Computed values

Within r2SCANh, Ruddlesden-Popper strontium orthotitanate [I4/mmm] ((001) biaxial strain, ε∥ = +1.5%, ε⊥ = 0) is found to have a calculated band gap of 3.1 eV. When unstrained Sr2TiO4 (I4/mmm) is measured, the band gap is 3.25 eV (powder, photoelectrochemical photocurrent spectrum).
CrCo3 [I4/mmm] (+1% biaxial strain in the (001) plane) was studied in PBEsol (remark: doubtful), where its εzz (z normal to the (001) plane) equals -0.932 %.
Within PBEsol, NiSr3O4 [R-3c] is found to have a largest atomic spin magnetic moment of 1.251 μ_B.
Within r2SCAN, Ta3MoN2 [P3m1] (+1.5% biaxial strain in the (0001) plane) is found to have a DOS within ~0.2 eV of EF of 0.506 states/eV per atom, a strain energy per atom of 4.839 meV per atom and an average of the two in-plane principal stresses (tension taken as positive) of 4.044 GPa.
La2Ba2O5 [P21/c] (+0.75% (001) biaxial strain) was studied in PBEsol, where its strain energy per atom equals 0.702 meV per atom and its average of the two in-plane principal stresses (tension taken as positive) equals 0.975 GPa.
Within LDA, Co2LaB2 [I4/mmm] is found to have an enthalpy of formation of -0.5 eV atom⁻¹.
Within evGW0@r2SCAN, TiHfPb2O6 [P4/mmm] is found to have a calculated smallest direct gap of 2.679 eV.
PbCaLi2Cl6 [R3] (-1.5% uniaxial strain parallel to [0001]) was studied in PBE0, where its calculated smallest direct gap equals 5.887 eV.
Within HSE06+D3(BJ), TiPt2S5Se [P3m1] is found to have a calculated smallest direct gap of 0.903 eV.
Within r2SCAN, CsHN2MoO9 [P21/c] is found to have a mean atomic volume of 16 Å³ per atom.
Ru5Rh3 [I-4m2] was studied in PET-OMAD-S (machine-learned potential), where its frequency of the lowest Γ-point optical mode (negative values denote imaginary frequencies) equals 134.4 cm⁻¹.
Au2Ti [I4/mmm] ((110) biaxial strain, ε∥ = +1.5%, ε⊥ = 0) was studied in r2SCAN, where its DOS within ~0.2 eV of EF equals 0.471 states/eV per atom, its avg. Fermi velocity vF equals 3.374 10⁵ m/s, its spin polarization ratio near the Fermi energy equals 43.85 %, its largest atomic spin magnetic moment equals 0.490 μ_B, its strain energy per atom equals 8.560 meV per atom and its average of the two in-plane principal stresses (tension taken as positive) equals 5.396 GPa.
SnHf2 [I4/mmm] (-1.5% (001) biaxial strain) was studied in HSE06, where its calculated band gap equals 0.0 eV.
CuK2C2O6 [Fdd2] was studied in GW (G0W0 from r2SCAN), where its calculated band gap equals 4.6 eV.
CuRhMg2O6 [R3] was studied in PET-OMat-S (machine-learned potential), where its frequency of the lowest Γ-point optical mode (negative values denote imaginary frequencies) equals 170.4 cm⁻¹.
CsCl-type quicklime (pressurized to 4 GPa) was studied in r2SCAN, where its mean atomic volume equals 12 Å³ per atom. As measured, CaO (Fm-3m) at ambient pressure has a volume of 13.94 Å³/atom (298 K, diffraction).